Calculated properties

Q: What does optB88-vdW give for Ruddlesden–Popper Cs2CdCl4 (I4/mmm)?
A: The V/N is 33.5 Å^3/atom.
In the lab, it shows a volume of 33.36 Å³/atom (diffraction).

Q: What does HSE06 give for MoZn3 (P4/mmm)?
A: The formation energy per atom is 0.11 eV per atom.

Task: estimate the r2SCAN result for Na2SnTeO6 (R3) (-2% strain applied along the [0001] axis).
Answer: V/N 12.8 Å^3/atom
Measurements on unstrained Na2SnTeO6 (P21/c) find a volume of 11.35 Å³/atom (diffraction).

Q: What does PBEsol give for HgMg3Te4 (Amm2) (+2% strain applied along the [001] axis) (remark: doubtful)?
A: The direction-averaged optical dielectric constant is 7.358 and the isotropically averaged refractive index n(λ → ∞) is 2.712.

Q: What does LDA give for CaF2-type nickel disilicide (-1% isotropic strain within the (001) plane)?
A: The density of states N(E) averaged over approximately E_F ± 0.2 eV is 0.292 states/eV per atom, the average band velocity magnitude at E_F is 6.607 10⁵ m/s, the ħω_p (directional average) is 5.702 eV, the ħω_p,ab is 5.643 eV, the unscreened plasma frequency along c is 5.816 eV and the product of resistivity and electron mean free path, averaged over directions is 12.29 10⁻¹⁶ Ω m².
In experiments on unstrained NiSi2 (Fm-3m), the plasma energy is 4.6 eV (Drude fit to optical constants). In experiments on unstrained NiSi2 (Fm-3m), the plasma energy is 4.6 eV.

Task: estimate the PBEsol result for CsRbGeCl4 (I4mm).
Answer: C33 39.93 GPa, C44 4.93 GPa, frequency of the highest optical mode at Γ in the computed cell 201.6 cm^-1, Poisson's ratio ν_H in the Hill approximation 0.311, longitudinal sound speed in the polycrystalline material 3.208 km s⁻¹ and transverse acoustic velocity v_T in polycrystalline form 1.678 km s⁻¹

Q: What does LDA give for cubic ruthenium ditelluride?
A: The V/N is 21.3 Å^3/atom.
When it is measured, the volume is 21.75 Å³/atom (diffraction).

Task: estimate the PET-MAD-S 1.6+D3(BJ) (machine-learned potential) result for K2CdThTe3S (Pm).
Answer: bulk modulus K 23 GPa

Q: What does HSE12+SOC give for Ti2TaAl3 (P2/m)?
A: The V/N is 16.2 Å^3/atom.

Q: What does r2SCAN give for LiRh2Ge (Fm-3m)?
A: The density of states N(E) averaged over approximately E_F ± 0.2 eV is 0.247 states/eV per atom, the average band velocity magnitude at E_F is 8.745 10⁵ m/s, the ħω_p (directional average) is 6.296 eV and the product of resistivity and electron mean free path, averaged over directions is 11.07 10⁻¹⁶ Ω m².

Q: What does r2SCAN give for TaTiSi (I4/mmm)?
A: The lowest zone-center optical phonon frequency (negative if imaginary) is 100.4 cm^-1.

Task: estimate the PBEsol result for Cd2Br3Cl3 (C2) (P = 1 GPa).
Answer: lowest zone-center optical phonon frequency (negative if imaginary) 35.55 cm^-1, direction-averaged optical dielectric constant 4.036 and isotropically averaged refractive index n(λ → ∞) 2.009

Q: What does DD-r²SCANH give for Sc3AsSe3Te3 (R3m)?
A: The computed minimum direct energy gap is 1.196 eV.

Q: What does PBEsol give for Cs3NaAu2AsP (Pm) (remark: doubtful: it relaxed to a cell whose proportions differ from the given one's by over 8%)?
A: The computed minimum direct energy gap is 0.330 eV.

Task: estimate the SG4 result for RuAl7 (P2/m).
Answer: V/N 15.2 Å^3/atom

Q: What does PET-OMat-S (machine-learned potential) give for ZrTiCo6Al4 (I4/mmm)?
A: The bulk modulus K is 136 GPa.